Computed values

formula	symmetry	case	method	remark	result	experiment
VLi2Se2	P-4m2, #115	+4.5% shear strain between [001] and [100]	DFT-PBEsol	-	net magnetization 0.6 μB/atom	-
ordered In0.75Ga0.25As	P-43m, #215	+1.6% uniaxial strain along [111], other dimensions held	DFT-PBE	-	strain energy 1.831 meV/atom	-
RbFeCl3	P63/mmc	+1% biaxial strain in the (0001) plane	DFT-PBEsol	-	V/N 25 Å^3/atom	-
1T-HfS2	P-3m1, #164	-	DFT (LDA)	-	elastic constant C33 50.57 GPa; elastic constant C44 14.63 GPa	-
A15 SnV3	Pm-3n, #223	-	PET-OMat-S (machine-learned potential)	-	V/N 15 Å^3/atom	volume = 15.35 Å³/atom (diffraction)
VNbN2	Ama2, #40	-	MACE-MPA-0 (machine-learned potential)	-	V/N 10 Å^3/atom	-
ordered Sn0.5Ge0.5	P63/mmc, #194	-	DFT-PBEsol	doubtful	average Fermi velocity 9.600 10⁵ m/s	-
TaWN2	Cm	-	DFT (r2SCAN)	-	theoretical band gap 0.0 eV	-
Ni4In3Al3	P2/m	+2.4% uniaxial strain along [100]	MACE-MPA-0 (machine-learned potential)	-	strain energy 5.162 meV/atom; uniaxial stress (tension positive) 4.115 GPa	-
SnMgN2	R3m, #160	+3% biaxial strain in the (11-20) plane	DFT-PBEsol	-	V/N 15 Å^3/atom	-
Hf3GeO8	P-4m2, #115	-	MACE-MPA-0 (machine-learned potential)	-	formation energy from the elements -3.1 eV/atom	-
Cu3PTe4	I-42m	-	PET-OMat-S (machine-learned potential)	-	V/N 26 Å^3/atom	-
Li2TaNbO6	R3	+2.25% biaxial strain in the (10-10) plane	RPBE	-	V/N 12 Å^3/atom	-
Sn3GeSi2N8	Pm, #6	at 4 GPa	DFT (LDA)	-	electron effective mass 0.30 m_0	-
SnCo2Ho6	Immm, #71	-	DFT-PBE	-	length of lattice vector a 9.351 Å; lattice constant b 9.606 Å; cell parameter along the c axis 9.889 Å	-
Te2V2O9	Fdd2, #43	-	DFT-PBE	-	maximum first-shell V–neighbour separation r_max 2.091 Å	-
CdKSb	P4/nmm, #129	+2% biaxial strain in the (001) plane	DFT-PBEsol	-	average in-plane stress (tensile positive) 0.967 GPa	-
CuPbK2I6	Fm-3m, #225	-	revPBE	-	formation energy from the elements -0.9 eV/atom	-
In3TeSeS	-	2D slab	revPBE	-	E_vac − E_VBM 5.7 eV	-
SiTe3S	Cm, #8	-	rev-vdW-DF2	-	V/N 28 Å^3/atom	-
RuNiSi4	R-3m	at 8 GPa	DFT-PBEsol	-	length of lattice vector a 3.801 Å; cell parameter along the c axis 19.24 Å; ρ 5.631 g/cc; mean nearest-neighbour distance 2.319 Å; minimum first-shell distance around Ni 2.291 Å; maximum first-shell Ni–neighbour separation r_max 2.330 Å	-
Pt3Co3Fe2	P4mm, #99	-	EAM (force field)	-	bulk modulus 195 GPa	-
TaScO4	Cmc21, #36	-	MACE-MPA-0+D3(BJ) (machine-learned potential)	without LO-TO splitting	highest-frequency Γ mode without LO–TO splitting 967 cm⁻¹	-
ordered Ge0.25Si0.75O2	P2/m, #10	-2.4% uniaxial strain along [100], other dimensions held	DFT-PBEsol	-	mean nearest-neighbour distance 1.783 Å; minimum first-shell distance around Ge 1.837 Å; maximum first-shell Ge–neighbour separation r_max 1.897 Å	-
AlZnMn2	P4/mmm, #123	-	DFT-PBE	-	net magnetization 1.2 μB/atom	-
SnBi2NiO6	R3, #146	-	SevenNet-0 (machine-learned potential)	-	elastic constant C44 41.04 GPa; νH 0.301; aggregate compressional wave velocity VP 4.028 km s⁻¹; aggregate shear-wave velocity VS 2.147 km s⁻¹; Debye temperature from elastic wave velocities 299.0 K	-
Ba3SrBi2	Immm	-0.75% biaxial strain in the (010) plane	DFT-PBE	-	DOS near EF (about ±0.2 eV) 0.493 states/eV per atom; strain energy 0.863 meV/atom; average in-plane stress (tensile positive) -0.370 GPa	-
Ta3Al3N8	Pm, #6	+1.5% biaxial strain in the (001) plane, other dimensions held	MACE-MPA-0 (machine-learned potential)	-	strain energy 4.278 meV/atom; average in-plane stress (tensile positive) 3.296 GPa	-
HfVAlC	P3m1	P3m1 order with 50% unlike pairs	optB88-vdW	doubtful: it includes the strain energy of another functional's geometry	energy relative to the P-3m1 ordering with 0% unlike pairs 2.390 meV/atom	-
wurtzite CuI	-	+1% uniaxial strain along [0001]	AM05	-	V/N 27 Å^3/atom	unstrained CuI (P63mc): volume = 28.51 Å³/atom (diffraction)
kesterite SnZnCu2S4	-	-	PET-OMat-S (machine-learned potential)	-	V/N 20 Å^3/atom	volume = 20.02 Å³/atom (293 K, diffraction)
BiScSe2Te	R3m, #160	-	PBE+D3(BJ)	-	V/N 27 Å^3/atom	-